hexagonal Ir6MnTi (P-6m2)
functional: rev-vdW-DF2+SOC
DOS within ~0.2 eV of E_F: 0.792 states/eV per atom
largest local spin magnetic moment μ_spin: 1.821 μB
highest atom-resolved orbital moment m_L in absolute value: 0.099 μB

Pt4NiCu5 (P4/mmm), -1% biaxial strain in the (001) plane
functional: DFT (PBEsol)
remark: doubtful
DOS within ~0.2 eV of E_F: 1.021 states/eV per atom
spin polarisation of the electronic states near the Fermi level: -17.66 %
largest local spin magnetic moment μ_spin: 0.280 μB

trigonal GeSiC (P-3m1), -3.6% isotropic strain within the (0001) plane
functional: DFT (LDA)
DOS within ~0.2 eV of E_F: 0.167 states/eV per atom

tetragonal AlFe7 (I4/mmm), ε_biax = +3.6% in the (001) plane, all other strains zero
functional: DFT (PBEsol)
DOS within ~0.2 eV of E_F: 0.876 states/eV per atom
spin polarisation of the electronic states near the Fermi level: -17.97 %
largest local spin magnetic moment μ_spin: 2.366 μB
magnetocrystalline anisotropy per atom (positive favours an easy axis over an easy plane): -0.023 meV atom⁻¹
volumetric magnetocrystalline anisotropy K_mc (positive for easy axis, negative for easy plane): -0.316 MJ/m³
μ_orb of the most magnetic element: 0.055 μB

tetragonal FeCr3S4 (I-42m), constrained to the Cu3FeS4 lattice
functional: DFT (PBEsol)
remark: doubtful
DOS within ~0.2 eV of E_F: 0.888 states/eV per atom
spin polarisation of the electronic states near the Fermi level: 31.49 %
largest local spin magnetic moment μ_spin: 2.681 μB

hexagonal FeMn (P-6m2), P-6m2 atomic arrangement with 56% mixed pairs
functional: DFT (PBEsol)
DOS within ~0.2 eV of E_F: 1.226 states/eV per atom

C15b Ni4YMg, -2% axial strain in the [110] direction
functional: DFT (PBEsol)
DOS within ~0.2 eV of E_F: 0.848 states/eV per atom
strain-induced change in total energy: 3.133 meV atom⁻¹
uniaxial normal stress (compression negative): -3.650 GPa

CrNi6Sb (P4/mmm)
functional: DFT (PBEsol)
DOS within ~0.2 eV of E_F: 1.010 states/eV per atom
spin polarisation of the electronic states near the Fermi level: 51.75 %
largest local spin magnetic moment μ_spin: 1.948 μB

tetragonal ZnAuY4 (P4/mmm)
functional: WC
DOS within ~0.2 eV of E_F: 1.525 states/eV per atom

orthorhombic Ni3CoZr2Ge3 (Amm2), -1% isotropic strain within the (001) plane
functional: DFT (PBEsol)
DOS within ~0.2 eV of E_F: 0.636 states/eV per atom
strain-induced change in total energy: 3.143 meV atom⁻¹
average in-plane stress (tensile positive): -3.723 GPa

Mn3Fe2Co2 (R3m), +0.5% biaxial strain in the (0001) plane
functional: DFT (r2SCAN)
DOS within ~0.2 eV of E_F: 1.435 states/eV per atom
strain-induced change in total energy: 1.134 meV atom⁻¹
average in-plane stress (tensile positive): 3.512 GPa

hexagonal AlPd3AuNi (P-6m2), constrained to the NiAuPd3In lattice
functional: optPBE-vdW
DOS within ~0.2 eV of E_F: 0.544 states/eV per atom

tetragonal Rh2YP2 (P4/nmm)
functional: TPSS
DOS within ~0.2 eV of E_F: 0.490 states/eV per atom

tetragonal Au2PtSc (P4/mmm)
functional: hybrid DFT (HSE06)
DOS within ~0.2 eV of E_F: 0.554 states/eV per atom
average band velocity magnitude at E_F: 4.746 10⁵ m/s

tetragonal Al5CoMn4 (P4/mmm), +1% isotropic strain within the (001) plane
functional: DFT (PBEsol)
DOS within ~0.2 eV of E_F: 0.491 states/eV per atom
spin polarisation of the electronic states near the Fermi level: -27.81 %
largest local spin magnetic moment μ_spin: 2.224 μB
strain-induced change in total energy: 1.348 meV atom⁻¹
average in-plane stress (tensile positive): 1.758 GPa

tetragonal AlHgY2 (P4/mmm), constrained to the Y2ZnAl lattice
functional: HSE12
DOS within ~0.2 eV of E_F: 0.266 states/eV per atom
average band velocity magnitude at E_F: 6.987 10⁵ m/s

rhombohedral BiBaSeS (R3m), constrained to the CaBiSeS lattice
functional: hybrid DFT (HSE06)
DOS within ~0.2 eV of E_F: 0.386 states/eV per atom
average band velocity magnitude at E_F: 5.391 10⁵ m/s

tetragonal MoHf7 (P4/mmm), constrained to the Ta7Mo lattice
functional: DFT (PBEsol)
DOS within ~0.2 eV of E_F: 1.246 states/eV per atom

rhombohedral Mo3Ti2 (R-3m), constrained to the V2Mo3 lattice
functional: HSE03
DOS within ~0.2 eV of E_F: 0.715 states/eV per atom

cubic AlNiCoNb (F-43m)
functional: DFT (PBEsol)
DOS within ~0.2 eV of E_F: 1.010 states/eV per atom
average band velocity magnitude at E_F: 2.158 10⁵ m/s
spin polarisation of the electronic states near the Fermi level: -21.30 %
G_VRH: 49.02 GPa
E_VRH: 136.1 GPa
elastic tensor component C11: 233.5 GPa

γ-MoC (P-6m2), +5.4% shear strain between [0001] and [11-20]
functional: DFT (r2SCAN)
DOS within ~0.2 eV of E_F: 0.206 states/eV per atom
average band velocity magnitude at E_F: 5.725 10⁵ m/s
strain-induced change in total energy: 24.79 meV atom⁻¹
shear component of the stress tensor: 14.10 GPa

hexagonal Sn2In3PtSr3 (P-62m), +1% axial strain in the [0001] direction
functional: DFT (LDA)
DOS within ~0.2 eV of E_F: 0.405 states/eV per atom

orthorhombic Rh2Ta (Cmmm), +1.5% isotropic strain within the (100) plane
functional: DFT (PBEsol)
DOS within ~0.2 eV of E_F: 0.536 states/eV per atom
strain-induced change in total energy: 7.306 meV atom⁻¹
average in-plane stress (tensile positive): 5.250 GPa

tetragonal AuPd2Pt (P4/mmm), ε_biax = +3% in the (001) plane, all other strains zero
functional: WC
DOS within ~0.2 eV of E_F: 1.644 states/eV per atom
average band velocity magnitude at E_F: 2.397 10⁵ m/s

orthorhombic Co3MoW2 (Pmm2), +2.4% isotropic strain within the (010) plane
functional: HISS
remark: doubtful: the k-mesh, or the interpolation on it, may be too coarse
DOS within ~0.2 eV of E_F: 0.677 states/eV per atom

orthorhombic CuNi2Ca2 (Immm)
functional: AM05
DOS within ~0.2 eV of E_F: 0.491 states/eV per atom

tetragonal AuNi2Mn2 (P4/mbm), constrained to the Ti2Ni2Au lattice
functional: HISS
DOS within ~0.2 eV of E_F: 0.376 states/eV per atom
spin polarisation of the electronic states near the Fermi level: -41.47 %
largest local spin magnetic moment μ_spin: 4.217 μB

InTa3Bi5 (P6/mmm), on the lattice of InTi3Bi5
functional: DFT (PBEsol)
remark: doubtful
DOS within ~0.2 eV of E_F: 0.526 states/eV per atom

rhombohedral HgCd3S4 (R-3m)
functional: MS0
DOS within ~0.2 eV of E_F: 0.193 states/eV per atom

UPd2Ge2 (I4/mmm)
functional: PBEsol+SOC
remark: not the ground state
DOS within ~0.2 eV of E_F: 1.604 states/eV per atom
largest local spin magnetic moment μ_spin: 1.629 μB
highest atom-resolved orbital moment m_L in absolute value: 2.649 μB
experimental value: ordered moment 1.97 μB (powder, for U, 4.2 K, neutron diffraction)

trigonal ZnHg2Sb2 (P3m1), +0.5% isotropic strain within the (0001) plane
functional: DFT (r2SCAN)
DOS within ~0.2 eV of E_F: 0.393 states/eV per atom
strain-induced change in total energy: 0.280 meV atom⁻¹
average in-plane stress (tensile positive): 0.405 GPa

orthorhombic SnCa2Ba (Cmcm)
functional: AM05
DOS within ~0.2 eV of E_F: 0.605 states/eV per atom